Calculated properties

Calculations on orthorhombic lithium cyanide (LiCN) (space group Pnma) with v2-sregTM (remark: doubtful) yield a hole mass (harmonic mean over directions) of 5.909 m_e. With HSEsol, we obtain for the (100) surface plane of tetragonal plutonium(III) oxybromide (PuOBr) (space group P4/nmm) (10.1 Å thick film) an ionization potential of 4.45 eV. Calculations on Ag11AuSn4 (space group Pmmm) (middle pair) with r2SCAN+D3(BJ) (remark: doubtful: it includes the strain energy of another functional's geometry) yield an interaction energy of the pair (negative for attraction) of -0.022 eV. With r2SCAN+rVV10, we obtain for L10 NiPt (space group P4/mmm) a density of states within about 0.4 eV of the Fermi level of 1.020 states/eV per atom, a spin polarisation near the Fermi level of -59.19 % and a largest spin moment on one atom of 0.955 μB. Measurements on Ni0.5Pt0.5 (alloy, Fm-3m) find an ordered moment of 0.28 μB (for Ni, magnetic diffuse neutron scattering). Calculations on Ba3Au2In7 (space group R-3m) with SevenNet-0 (machine-learned potential) yield an elastic constant C44 of 9.57 GPa and a Poisson's ratio (Hill average) of 0.385. With PBEsol, we obtain for neutral Va<sub>O</sub> (site 2 of 3) in monoclinic Y<sub>2</sub>ZrO<sub>5</sub> (space group C2/c) (32-atom host supercell, chemical potentials taken from the elemental phases) a formation energy of 6.68 eV. With DSH, we obtain for monoclinic calcium monoaluminate (CaAl<sub>2</sub>O<sub>4</sub>) (space group P2<sub>1</sub>/m) a calculated widest gap near the Fermi level of 8.756 eV and a calculated gap between filled and empty levels of 8.756 eV. Calculations on neutral Va<sub>Ni</sub> in trigonal NiCu<sub>2</sub> (space group P-3m1) (copper-rich, 27 atoms/cell) with PBEsol yield a formation energy of 1.76 eV.